DFT (LDA) gives Hg2SnSiBi4 (I-4) a volume per atom of 34.3 Å³ per atom.

DFT-PBEsol gives Ba2Ca4Sr3Mg3 (C2/m) a volume per atom of 41.0 Å³ per atom.

DFT (r2SCAN) gives Y₂SSe₂ (Immm) a volume per atom of 27.9 Å³ per atom.

PET-OMat-S (machine-learned potential) gives SrPdNi4 (P-6m2) a volume per atom of 15.4 Å³ per atom.

OFR2 predicts that Zr₂PdPt₃Al₂ (P3m1) has a volume per atom of 16.9 Å³ per atom.

BEEF-vdW predicts that TiPt₂Se₃Te₃ (P3m1) has a volume per atom of 25.6 Å³ per atom.

hybrid DFT (HSE06) gives Y₆In₂GaP₃ (C2/m) (+0.5% biaxial strain in the (010) plane) a volume per atom of 25.9 Å³ per atom.

DFT (r2SCAN) gives YScAlN3 (P3m1) a volume per atom of 11.4 Å³ per atom.

DFT (r2SCAN) predicts that Cr₂Ge₂STe₃ (R3m) has a volume per atom of 23.1 Å³ per atom.

DFT (r2SCAN) gives ZrAuIn (F-43m) a volume per atom of 22.5 Å³ per atom.

DFT (r2SCAN) gives HgZnO₂ (C222) a volume per atom of 14.4 Å³ per atom.

r2SCAN+SOC gives Cu6SnGe (P-6m2) a volume per atom of 13.2 Å³ per atom.

BLYP predicts that MgY₂ScN (P4/mmm) has a volume per atom of 22.2 Å³ per atom.

PET-OMat-S (machine-learned potential) gives Sn₃Pb₃Si₂ (P3m1) (+1% biaxial strain in the (0001) plane) a volume per atom of 35.0 Å³ per atom.

hybrid DFT (HSE06) predicts that MgScGe2 (P4/mmm) has a volume per atom of 18.5 Å³ per atom.

DFT (r2SCAN) predicts that Zn₄SSe₃ (Cm) (-1% biaxial strain in the (001) plane) has a volume per atom of 21.7 Å³ per atom.

DFT (LDA) predicts that NbWB₂ (Pmc2₁) has a volume per atom of 10.6 Å³ per atom.

PET-MAD-S 1.6 (machine-learned potential) gives zinc-blende CdSe (F-43m) (-1% biaxial strain in the (110) plane) a volume per atom of 28.5 Å³ per atom. When unstrained CdSe (P63mc) is measured, the volume is 28.05 Å³/atom (diffraction).

DFT (r2SCAN) gives BaSrLa₂Au₈ (Immm) a volume per atom of 25.8 Å³ per atom.

r2SCAN+D3(BJ)-ATM predicts that Ge₂SSe₃ (C2) has a volume per atom of 26.3 Å³ per atom.

DFT-PBEsol gives Ir₃S₈ (R3̄) a volume per atom of 16.2 Å³ per atom.

DFT-PBEsol predicts that BaCuAlSi₂ (I4̄m2) (+1.6% uniaxial strain along [001]) has a volume per atom of 19.3 Å³ per atom.

PET-MAD-S 1.6 (machine-learned potential) predicts that MgCN₂ (R3̄m) has a volume per atom of 10.9 Å³ per atom.

DFT (r2SCAN) gives RuIr₅ (Cmmm) (+3% biaxial strain in the (001) plane) a volume per atom of 14.6 Å³ per atom.

DFT-PBEsol predicts that ZrPdAuAl (Imm2) has a volume per atom of 17.0 Å³ per atom.

optB88-vdW gives CsRbLi₂Zn₂S₄ (C2) a volume per atom of 23.1 Å³ per atom.

DFT-PBEsol predicts that V₃Ir₅ (Amm2) has a volume per atom of 13.5 Å³ per atom.

DFT (LDA) gives TiRuIrAl (F4̄3m) a volume per atom of 13.5 Å³ per atom.

DFT-PBEsol predicts that CSi₇ (R3) has a volume per atom of 15.5 Å³ per atom.

DFT (r2SCAN) gives CaNiBN (P4/nmm) a volume per atom of 11.7 Å³ per atom.

HSE06+D3(BJ) predicts that Nb₂MoS₆ (Cm) has a volume per atom of 17.5 Å³ per atom.

MACE-MPA-0 (machine-learned potential) predicts that beta-MoB (Cmcm) (+2.4% biaxial strain in the (100) plane) has a volume per atom of 10.7 Å³ per atom. In the lab, unstrained MoB (I41/amd) shows a volume of 10.23 Å³/atom (diffraction).